Calculated properties

Formula; Space group; Case; Theory; Remark; Result; lab value
Cd6S2TeSe3; Cm; -; PBEsol; -; "mean bond length at the Te site for 4-fold coordination 2.755 angstrom; mean bond length at the Se site for 4-fold coordination 2.629 angstrom"; -
Mo2LaSi2C; P4/mmm; -; r2SCAN; -; density of states within about 0.2 eV of the Fermi energy 0.446 states/eV per atom; -
ordered Ga0.5Al0.5Sb; R3m; biaxially strained by -1.2% in the (0001) plane; MS0; -; "elastic strain energy 3.110 meV/atom; avg. in-plane stress (+ = tension) -1.573 GPa"; -
PtV2; Fmmm; -; HISS; without LO-TO splitting; highest optical phonon frequency at Γ 321 cm⁻¹; -
B20 RuGe; P213; -3% uniaxial strain along [001]; r2SCAN; -; "theoretical density 10.16 g/cm3; average nearest-neighbor distance 2.440 angstrom; d_min(Ge–first shell) 2.440 angstrom; longest center-to-vertex distance in the Ge coordination polyhedron 3.058 angstrom; strain averaged over the two transverse directions 1.153 %"; -
CdO; P3m1; -; r2SCAN; without LO-TO splitting; highest optical phonon frequency at Γ 458 cm⁻¹; CdO (rocksalt, Fm-3m): highest zone-centre phonon = 262 cm⁻¹ (infrared measurements)
ordered GaAs0.8Sb0.2; Imm2; -; GFN1-xTB (tight binding); -; "GH 27.89 GPa; Young's modulus (Voigt–Reuss–Hill average) 71.72 GPa; VRH Poisson's ratio 0.286; HV (empirical estimate) 4.212 GPa; polycrystalline longitudinal sound velocity 4.264 km s⁻¹; transverse sound velocity vt of the polycrystalline aggregate 2.336 km s⁻¹"; -
Ga2AlBN4; P-42m; -; PET-OMat-S (machine-learned potential); -; bulk modulus B0 209 GPa; -
MgZnC4N4S4; I-4; -; HSE06; -; calculated bandgap 5.29 eV; -
B19 PtMo; -; under +2.4% shear between [010] and [001]; HSE06; -; "density of states within about 0.2 eV of the Fermi energy 0.402 states/eV per atom; average band velocity magnitude at EF 5.764 10⁵ m/s; elastic strain energy 3.932 meV/atom; shear stress 3.486 GPa"; -
Mg3BN3; P4/mmm; +3.6% shear strain between [110] and [001]; PBEsol; -; "min. optical phonon freq. at Γ (imag. as negative) 147.1 cm⁻¹; orientation-averaged phonon thermal conductivity at 300 K 15.26 W/mK; basal-plane (⊥ c) lattice thermal conductivity at T = 300 K 17.39 W/mK; phonon thermal conductivity along the c-axis at 300 K 10.99 W/mK; κl,avg (300 K, no isotope scattering) 15.71 W/mK"; -
SnNi2Er2; Immm; -; PBEsol; not the ground state; "theoretical density 9.947 g/cm3; average nearest-neighbor distance 2.625 angstrom; lattice parameter a 4.251 angstrom; b-axis lattice constant 5.466 angstrom; cell parameter along the c axis 8.198 angstrom; mean bond length between the Er site and its 15 nearest neighbours 3.197 angstrom"; -